Calculated properties

HfTiCu3 (P4mm)
functional: PET-OMat-S (machine-learned potential)
volume: 15 Å^3/atom

NaAlSiO$_4$ (C2)
functional: SevenNet-l3i5 (machine-learned potential)
polycrystalline transverse sound velocity: 3.731 km s⁻¹
Debye characteristic temperature from elastic data: 513.1 K

PbGe$_3$O$_8$ (C2/m)
functional: GGA-PBEsol
electron effective mass: 0.16 m_e

PbHfS$_3$ (Pm$\bar{3}$m)
functional: r2SCAN50
volume: 24 Å^3/atom
observed: PbHfS3 (Pnma): volume 23.40 Å³/atom (diffraction)

ZrFeSi (P4/nmm)
functional: HISS
DOS within ~0.2 eV of E$_F$: 0.299 states/eV per atom
Hill-averaged shear modulus G$_H$: 105.6 GPa
Hill-averaged Young's modulus: 258.4 GPa
elastic stiffness coefficient c$_{11}$: 326.4 GPa
elastic stiffness coefficient c$_{12}$: 96.01 GPa
elastic stiffness coefficient c$_{13}$: 82.15 GPa

FrAgCu$_2$S$_2$ (C2/m)
functional: HSE06 hybrid DFT
computed minimum vertical band gap: 2.905 eV

Sc2GeSe (Pmmm)
functional: r2SCAN meta-GGA
volume: 21 Å^3/atom

Pt$_6$Ni$_5$Si (Cmmm)
functional: PBEsol+DMFT
largest long-lived d-shell local moment in the paramagnetic state: 0.405 μB
largest equal-time local magnetic moment of any d shell: 1.065 μB
quasiparticle mass renormalization: 1.826

MnFe$_4$PdCo$_2$ (Pmmm)
functional: r2SCAN meta-GGA
net spin moment: 2.4 μB/atom

MgSn2Cl6 (C2/m)
functional: GW (G0W0 from PBE)
computed minimum vertical band gap: 4.943 eV

Mn$_7$CuO$_8$ (P4/mmm)
functional: HSE06 hybrid DFT
remark: not the ground state
ΔH$_f$: -1.7 eV/atom

UGeSe (I4/mmm), uniaxial strain ∥ [001]: +0.5%
functional: DFT-LDA
computed electronic band gap: 0.0 eV

CsLiZnTe$_2$ (I$\bar{4}$m2)
functional: DFT-LDA
lowest zone-center optical phonon frequency (negative if imaginary): 64.61 cm^-1

BaCaSeTe (Cm)
functional: GGA-PBEsol
volume: 33 Å^3/atom

Al4P3Bi (I-42m)
functional: PBEsol+D3(BJ)
ΔH$_f$: -0.3 eV/atom

SrWF$_6$ (Fm$\bar{3}$m)
functional: WC
incompressibility: 56 GPa

MgTaCo$_6$ (P4/mmm)
functional: HSE06 hybrid DFT
DOS within ~0.2 eV of E$_F$: 0.429 states/eV per atom
spin polarisation near the Fermi level: 39.64 %
maximum atom-resolved spin moment: 1.604 μB

Mg2Zn5O7 (Imm2), Imm2 order with 48% unlike pairs
functional: r2SCAN meta-GGA
ΔH$_f$: -2.0 eV/atom

Pb$_3$Sn$_2$Se$_5$ (I4/mmm), +0.5% isotropic strain within the (001) plane
functional: GGA-PBEsol
E$_{strained}$ − E$_{unstrained}$: 0.591 meV/atom
average in-plane stress (σ$_{xx}$ + σ$_{yy}$)/2 (tensile > 0): 0.720 GPa

Ti$_2$Co$_8$Zn$_3$InGa$_2$ (I4/mmm)
functional: r2SCAN+rVV10
DOS within ~0.4 eV of E$_F$: 0.416 states/eV per atom

Ga$_4$Al$_3$InAs$_6$Bi$_2$ (Cm)
functional: PET-OMAD-S (machine-learned potential)
lowest zone-center optical phonon frequency (negative if imaginary): 32.81 cm^-1

Pd$_3$Cu$_3$Au$_2$ (Cmmm), +2% isotropic strain within the (001) plane
functional: HSE06 hybrid DFT
computed electronic band gap: 0.0 eV

YRu$_2$Hg$_3$ (P6/mmm)
functional: WC
computed electronic band gap: 0.0 eV

WOCl$_2$ (C2/m)
functional: rev-vdW-DF2
DOS within ~0.4 eV of E$_F$: 0.264 states/eV per atom